First-principles data

In3Se2S (Cm) / DFT (LDA) (remark: doubtful: it includes the strain energy of another functional's geometry) / heat of formation -0.51 eV atom⁻¹
ordered ZnS0.5Te0.5 (P3m1, no. 156) / DFT (r2SCAN) / atomic volume 23.9 Å³ per atom
Ga2AlBAs4 (Pm), +0.75% uniaxial strain along [100] / DFT-PBE / hole effective mass (harmonic mean over directions) 0.118 m₀ / E_strain 0.351 meV/atom / uniaxial stress (tension positive) 0.750 GPa
zinc-blende aluminum nitride, +1% biaxial strain in the (111) plane / hybrid DFT (HSE06) / computed energy band gap 4.50 eV [lab value: unstrained AlN (zincblende, F-43m): band gap 5.34 eV]
VReS3Te (P3m1), on the lattice of WReS3Te / vdW-DF2 / net magnetization 0.13 μB/atom
rock-salt lithium iodide / GW (G₀W₀@PBE) / computed Eg (direct) 6.295 eV [lab value: band gap 6.0 eV]
PZT 50/50 (Pb2ZrTiO6) (P4/mmm, no. 123), at 4.5 GPa / WC (remark: doubtful) / electron effective mass m* 0.73 m₀
CsCl-type RhFe / MACE-MPA-0 (machine-learned potential) / heat of formation -0.04 eV atom⁻¹
SnWO5 (I4mm, no. 107) / DFT (LDA) / computed Eg (direct) 1.756 eV
SnHfSi2O8 (Pmmm, no. 47) / RPBE / atomic volume 10.9 Å³ per atom
InGa3N3Sb (P3m1, no. 156), -1% biaxial strain in the (0001) plane / rev-vdW-DF2 / atomic volume 15.7 Å³ per atom
ordered Mg0.25Cd0.75Te (Cm, no. 8), -1.2% biaxial strain in the (010) plane / PET-OMat-S (machine-learned potential) / atomic volume 35.4 Å³ per atom
MnFe6Pt2Pd (P4mm, no. 99) / DFT-PBEsol / DOS within ~0.2 eV of EF 0.890 states/eV per atom / spin polarization near EF -14.04 % / largest local magnetic moment (spin contribution) 2.887 Bohr magnetons
Zn3SSeTe (P3m1, no. 156), -3% biaxial strain in the (11-20) plane / DFT-PBE / atomic volume 23.4 Å³ per atom
InAg3Li4S4 (P-43m, no. 215) / DFT-PBEsol / atomic volume 19.0 Å³ per atom
CdZn2Te3 (I-4m2), +3% shear strain between [001] and [110] / DFT-PBE / computed Eg (direct) 0.768 eV
TiNbN2 (P4/mmm, no. 123), +1% uniaxial strain along [100] / MACE-MPA-0 (machine-learned potential) / atomic volume 10.3 Å³ per atom
ordered PtGe0.25Si0.75 (Pm, no. 6), +0.5% biaxial strain in the (001) plane / PET-OMAD-S (machine-learned potential) / E_strain 0.612 meV/atom / average in-plane normal stress (+ tensile, − compressive) 1.281 GPa
Bi2Se2Te, atomically thin sheet / HSE06@PBE / computed Eg (direct) 1.756 eV
CrTiHfN3 (P3m1), +1.2% uniaxial strain along [0001] / DFT-PBEsol / DOS within ~0.4 eV of EF 0.345 states/eV per atom / largest local magnetic moment (spin contribution) 2.113 Bohr magnetons / E_strain 1.359 meV/atom / uniaxial stress (tension positive) 3.928 GPa
ordered SnS0.25Se0.75 (Pm, no. 6) / HSEsol / computed energy band gap 1.05 eV [lab value: SnS0.25Se0.75 (alloy, Pnma): band gap 0.99 eV (77 K)]
CsLaAu4O8 (I-4) / SCAN (remark: doubtful: it includes the strain energy of another functional's geometry) / heat of formation -1.20 eV atom⁻¹
Sn3Se4Te2 (P-3m1) / rev-vdW-DF2 / cell length a 3.941 Å / unit-cell edge length c 18.77 Å / ρ_calc 6.097 g/cc / mean nearest-neighbour distance 2.828 Å
Al2Cu (C2/m, no. 12), -1% biaxial strain in the (001) plane / DFT-PBE / DOS within ~0.2 eV of EF 0.298 states/eV per atom
ordered CdSe0.5Te0.5 (P-4m2, no. 115), -1.6% biaxial strain in the (001) plane / AM05 / computed energy band gap 0.45 eV
moganite (silicon dioxide), +2% uniaxial strain along [001] / DFT-PBEsol / electron effective mass m* 0.51 m₀ [lab value: SiO2 (amorphous): electron mass 0.5 m_e (film, tunnelling effective mass, thermally grown thin oxide, Fowler-Nordheim tunnelling)]
ordered GeSe0.375Te0.625 (Cm, no. 8) / DFT (r2SCAN) / heat of formation -0.08 eV atom⁻¹
cubic hafnium dioxide, at 4 GPa / GW (G₀W₀@LDA) / computed energy band gap 5.59 eV [lab value: HfO2 (phase not stated) at ambient pressure: band gap 5.8 eV (approximate)]
Ni3Co4 (I4/mmm, no. 139) / DFT-PBEsol / heat of formation 0.00 eV atom⁻¹
NbV3O8 (Immm, no. 71) / PET-OMat-S (machine-learned potential) (remark: without LO-TO splitting) / highest phonon wavenumber at q = 0 (without LO–TO splitting) 799 cm-1
ordered Sn0.2Si0.8C (Imm2, no. 44) / HSE06@PBE / computed energy band gap 1.72 eV
TiIn (P4/mmm, no. 123) / DFT (LDA) (remark: doubtful: it includes the strain energy of another functional's geometry) / E − E(CuPt-type) -184.3 meV/atom